Q: What does WC give for tetragonal Ga$_{2}$Ir$_{2}$Gd (space group I4/mmm) (+2% [001] uniaxial strain)?
A: The magnetic moment is 1.42 μB per atom.

Q: What does GGA-PBEsol give for CuAl2-type NiTa$_{2}$ (space group I4/mcm) (-1% (100) biaxial strain)?
A: The volume is 15.1 Å³ per atom.
As measured, unstrained NiTa2 (I4/mcm) has a volume of 15.55 Å³/atom (diffraction).

Task: estimate the HSE result for tetragonal AuRhHf$_{4}$ (space group P4/mmm).
Answer: volume 19.7 Å³ per atom

Task: estimate the LDA result for rhombohedral ZnHg$_{3}$MgTe$_{5}$ (space group R3m).
Answer: volume 32.4 Å³ per atom

Task: estimate the rSCAN result for monoclinic ZrTl$_{2}$Cl$_{4}$IBr (space group Cm).
Answer: computed band gap 2.83 eV

Task: estimate the HSE12s result for Co2PdNi3As3 (space group Amm2).
Answer: volume 12.1 Å³ per atom

Q: What does LDA give for Ti4N (space group Cmmm) (remark: without LO-TO splitting)?
A: The highest zone-center phonon is 627 cm⁻¹.

Task: estimate the optB88-vdW result for tetragonal Au$_{2}$Y (space group I4/mmm).
Answer: density of states within about 0.2 eV of the Fermi level 0.368 states/eV per atom and mean Fermi velocity 6.549 10⁵ m/s

Task: estimate the r²SCAN result for monoclinic Ru$_{2}$Pd$_{2}$Ca$_{2}$SiGe$_{3}$ (space group C2).
Answer: density 6.901 g/cm³, mean distance to the nearest neighbour 2.566 Å, lattice constant a 5.851 Å, lattice constant b 10.41 Å, lattice constant c 5.856 Å and β of the conventional cell 90.28 °

Q: What does AM05 give for trigonal AlSiO$_{3}$ (space group P$\bar{3}$1m)?
A: The hole mass (harmonic mean over directions) is 0.828 m_e.

Q: What does GGA-PBEsol give for orthorhombic Al$_{3}$Cu$_{2}$Mn (space group Cmmm)?
A: The longitudinal speed of sound in a polycrystal is 6.122 km/s, the transverse speed of sound in a polycrystal is 3.324 km/s and the elastic Debye temperature is 474.4 K.

Task: estimate the PET-MAD-S 1.6 (machine-learned potential) result for hexagonal ZnCsSb (space group P$\bar{6}$m2) (remark: without LO-TO splitting).
Answer: highest zone-center phonon 197 cm⁻¹

Task: estimate the r²SCAN result for tetragonal WGe$_{2}$ (space group I4/mmm) (-0.5% [110] uniaxial strain) (remark: without LO-TO splitting).
Answer: highest zone-center phonon 272 cm⁻¹

Q: What does HSE give for rhombohedral WTl$_{6}$O$_{12}$ (space group R$\bar{3}$)?
A: The computed band gap is 1.37 eV.

Q: What does GGA-PBEsol give for tetragonal Ba2FHI2 (space group P-4m2) (+1.6% strain applied along the [110] axis)?
A: The energy relative to the unstrained cell is 1.080 meV/atom and the uniaxial stress, positive in tension is 0.780 GPa.

Task: estimate the GGA-PBEsol result for Ni2Ag3 (space group R-3m) (on the lattice of Pt2Ag3) (remark: without LO-TO splitting).
Answer: highest zone-center phonon 176 cm⁻¹

Task: estimate the GGA-PBEsol result for AlSc2Ga2N5 (space group R-3m).
Answer: lowest optical phonon at the zone centre (negative if imaginary) 97.01 cm⁻¹, mean electronic relative permittivity 8.869, lattice thermal conductivity across the c axis at 300 K 9.133 W/(m K) and long-wavelength refractive index (mean over directions) 2.978

Task: estimate the optB88-vdW result for tetragonal CdPd$_{5}$P (space group P4/mmm).
Answer: density of states within about 0.2 eV of the Fermi level 0.365 states/eV per atom

Task: estimate the WC result for CdSiP$_{2}$ chalcopyrite.
Answer: volume 20.9 Å³ per atom

Q: What does optPBE-vdW give for monoclinic PtPdFe$_{2}$Mn$_{2}$ (space group P2/m) (remark: not the ground state)?
A: The volume is 14.2 Å³ per atom.

Task: estimate the r²SCAN result for trigonal AuBa$_{2}$ (space group P$\bar{3}$m1).
Answer: lattice constant a 4.762 Å, lattice constant c 7.719 Å, density 5.167 g/cm³, mean distance to the nearest neighbour 3.267 Å and mean distance from Ba to its 3 nearest neighbours 3.267 Å

Task: estimate the r²SCAN result for tetragonal TaHfLaO$_{6}$ (space group P4$_{2}$nm).
Answer: formation energy -3.48 eV per atom

Task: estimate the HSE result for tetragonal CuAg$_{2}$SbS$_{4}$ (space group I$\bar{4}$2m) (remark: without LO-TO splitting).
Answer: highest zone-center phonon 353 cm⁻¹

Task: estimate the GGA-PBEsol result for trigonal Mo$_{4}$W$_{3}$Ta$_{2}$ (space group P$\bar{3}$m1).
Answer: formation energy -0.12 eV per atom

Task: estimate the GGA-PBEsol result for orthorhombic SnNi$_{4}$Y$_{2}$Si$_{3}$ (space group Amm2).
Answer: volume 15.7 Å³ per atom

Q: What does HSE give for HfAlC2 (space group P4/mmm) (+2.4% uniaxial strain along [001], other dimensions held)?
A: The lowest optical phonon at the zone centre (negative if imaginary) is 182.3 cm⁻¹.

Task: estimate the PET-OMat-S (machine-learned potential) result for LiSrP (space group P-6m2).
Answer: mean lattice thermal conductivity at 300 K 3.043 W/(m K), lattice thermal conductivity across the c axis at 300 K 2.930 W/(m K), lattice thermal conductivity along the c axis at 300 K 3.269 W/(m K) and mean lattice thermal conductivity at 300 K with a single isotope of each element 3.054 W/(m K)

Task: estimate the GGA-PBEsol result for orthorhombic Cu$_{2}$SiS$_{3}$ (space group Imm2) (-2.25% (010) biaxial strain).
Answer: volume 16.6 Å³ per atom

Q: What does GGA-PBEsol give for SrMgAgSn2 (space group I-4m2) (-3% uniaxial strain along [001])?
A: The volume is 25.5 Å³ per atom.

Task: estimate the MACE-MPA-0 (machine-learned potential) result for trigonal RuNb$_{2}$ (space group P$\bar{3}$m1).
Answer: formation energy -0.22 eV per atom

Task: estimate the GFN1-xTB (tight binding) result for monoclinic Pb$_{6}$SSe$_{5}$ (space group C2/m) (+1% (100) biaxial strain, out-of-plane dimension fixed).
Answer: lowest optical phonon at the zone centre (negative if imaginary) -85.14 cm⁻¹

Task: estimate the HISS result for tetragonal GaNa$_{2}$F$_{5}$ (space group P4/mmm).
Answer: computed smallest direct gap 8.655 eV